hybrid DFT (HSE06) predicts that GaAlB2Sb4 (space group Cm) has a calculated smallest valence-to-conduction band gap at the same k-point of 0.753 eV. DFT (PBEsol) predicts that TaCo3 (space group Fmmm) has a V/N of 12 Å³/atom. Experimentally, TaCo3 (Pm-3m) has a volume of 12.36 Å³/atom (diffraction). DFT (PBEsol) gives ordered In0.75Ga0.25P (space group R3m) (remark: without LO-TO splitting) a top zone-centre optical mode of 357 1/cm. PET-MAD-S 1.6 (machine-learned potential) predicts that MgVGe (space group P4/nmm) (at 2 GPa) has a wavenumber of the lowest-lying optical phonon at the Brillouin zone centre (negative if imaginary) of 133.6 1/cm. rigid-ion Morse (force field) predicts that MgZnO2 (space group Cmmm) (-1.5% biaxial strain in the (001) plane) has a V/N of 12 Å³/atom. GFN1-xTB (tight binding) predicts that wurtzite InP (space group P6_3mc) (uniaxial strain ∥ [11-20]: -2.4%) has an E(ε) − E(0) of 3.651 meV per atom and a longitudinal stress in uniaxial tension (+) or compression (−) of -1.819 GPa. PET-OMat-S (machine-learned potential) predicts that Ca2RhCuGa (space group Imm2) (pressurized to 2 GPa) has a V/N of 20 Å³/atom. hybrid DFT (HSE06) gives MgSiN2 (space group R-3m) a calculated energy gap of 0.7 eV. In experiments on MgSiN2 (Pna21), the band gap is 5.6 eV (X-ray emission and absorption). DFT (r2SCAN) gives ScZnGaSi (space group Pmmm) a calculated density of 5.398 g cm⁻³, a ⟨d_NN⟩ of 2.787 angstrom, an a-axis length of 3.923 angstrom, a b-axis lattice constant of 3.961 angstrom, a lattice constant c of 4.122 angstrom and an average nearest-neighbor distance at the 12-coordinate Si site of 2.830 angstrom. LAK gives AgPdIn2Bi2 (space group F222) a calculated energy gap of 0.0 eV. DFT (PBEsol) predicts that In7P3As3Sb (space group R3m) (remark: without LO-TO splitting) has a top zone-centre optical mode of 315 1/cm. rVV10 gives InGa2TeSSe (space group Cm) a bulk modulus of 25 GPa. WC gives L10 ZnPt (space group P4/mmm) a D(E) averaged from about 0.2 eV below to about 0.2 eV above E_F of 0.222 states/eV per atom and a ⟨v_F⟩ of 10.99 10⁵ m/s. DFT (PBEsol) predicts that Ca3SiF2 (space group Cmcm) has a ΔH_f of -2.1 eV/atom. DFT (PBEsol) predicts that Nd2AuZnSi2 (space group P-6m2) (pressurized to 2 GPa) has an electron spin polarization in an energy window around E_F of 92.68 % and a maximum site-projected spin moment of 3.311 μ_B. DFT (r2SCAN) gives Fe8B3C (space group P422) (remark: doubtful; without LO-TO splitting) a top zone-centre optical mode of 579 1/cm. DFT (PBEsol) gives TiRuSi (space group Pnma) a bulk modulus of 206 GPa. PET-OMAD-S (machine-learned potential) predicts that InAl5N6 (space group P31m) has a ΔH_f of -1.2 eV/atom. r²SCAN+rVV10 predicts that Fe2Pt3Co (space group C2/m) has a V/N of 14 Å³/atom. DFT (PBEsol) predicts that Hf2InC (space group R-3m) has an intrinsic resistivity at 300 K of 12 μΩ-cm. In the lab, Hf2InC (P63/mmc) shows a resistivity of 19 μΩ cm (300 K). DFT (PBEsol) predicts that Sc2S2O6ClF (space group Pm) has a Debye temperature derived from elastic moduli of 390.6 K. DFT (PBEsol) gives dhcp Pd (+1.6% strain along the [11-20] axis, no transverse cell relaxation) a calculated energy gap of 0.0 eV. Measurements on unstrained Pd (phase not stated) find a band gap of 0 eV (a metal, no gap). DFT (PBEsol) gives SrCaZrPbO6 (space group R3) a ΔH_f of -2.6 eV/atom. DFT (r2SCAN) gives InAl2N3 (space group I-4m2) (pressurized to 10 GPa) a calculated energy gap of 2.5 eV.